Within BLYP+SOC, Ba2MgZnN [P4/mmm] is found to have a N(E) within ~0.4 eV of E_F of 0.663 states/eV per atom.
Within mBEEF, Pd₃Cu₂Sb [Cmmm, orthorhombic] is found to have a N(E) within ~0.4 eV of E_F of 0.355 states/eV per atom.
CrMoO4 [R3m] (1 + 1 superlattice) was studied in r2SCAN+rVV10, where its optical reflectivity at a wavelength of 589 nm equals 42.56 %, its 589 nm refractive index equals 3.346, its k (589 nm) equals 2.100, its 193 nm refractive index equals 2.436 and its k (193 nm) equals 1.410.
Within PBEsol, AgAuGeO2 [C2/c] (remark: doubtful) is found to have an electron effective mass of 0.55 m0.
CuAuSn [I4/mmm, tetragonal] was studied in optB88-vdW, where its calculated band gap equals 0.00 eV.
Mn3Fe3Co2 [P21/m] (2 + 2 superlattice) was studied in PET-OMat-S (machine-learned potential), where its compression modulus equals 169 GPa.
Within HSE06, ZnSnGePBi [P1, triclinic] is found to have an atomic volume of 25.0 Å^3/atom.
Within HSE06, Y6Ga2CN [P4/mmm] (1 + 1 superlattice) is found to have a calculated band gap of 0.00 eV.
CsKGa₂Pb₂ [P4mm, tetragonal] was studied in PET-OMat-S (machine-learned potential), where its formation energy equals -0.14 eV per atom.
ZnInPO [Pmc2₁, orthorhombic] was studied in BEEF-vdW (remark: doubtful: it includes the strain energy of another functional's geometry), where its formation energy equals -0.72 eV per atom.
Ta₂Ni₃ [P4/nmm, tetragonal] was studied in r2SCAN, where its formation energy equals -0.28 eV per atom.
Within MACE-MPA-0 (machine-learned potential), sodium metasilicate (Na₂SiO₃) [Cmc2₁, orthorhombic] is found to have an atomic volume of 13.4 Å^3/atom. As measured, it has a volume of 12.58 Å³/atom (diffraction).
Within PBEsol, LaCuO₃ [R-3c, rhombohedral] is found to have an atomic volume of 11.3 Å^3/atom. Experimentally, it has a volume of 11.54 Å³/atom (diffraction).
Cr₃Mo₃Si₂ [R32, rhombohedral] (superlattice period 1 + 1) was studied in r2SCAN, where its N(E) within ~0.4 eV of E_F equals 0.599 states/eV per atom.
SrNiPtGe [P2/c, monoclinic] (superlattice period 2 + 2) was studied in AM05, where its N(E) within ~0.4 eV of E_F equals 0.522 states/eV per atom.
KGdSe₂ [R-3m, rhombohedral] was studied in mBEEF (remark: doubtful: it includes the strain energy of another functional's geometry), where its formation energy equals -1.91 eV per atom.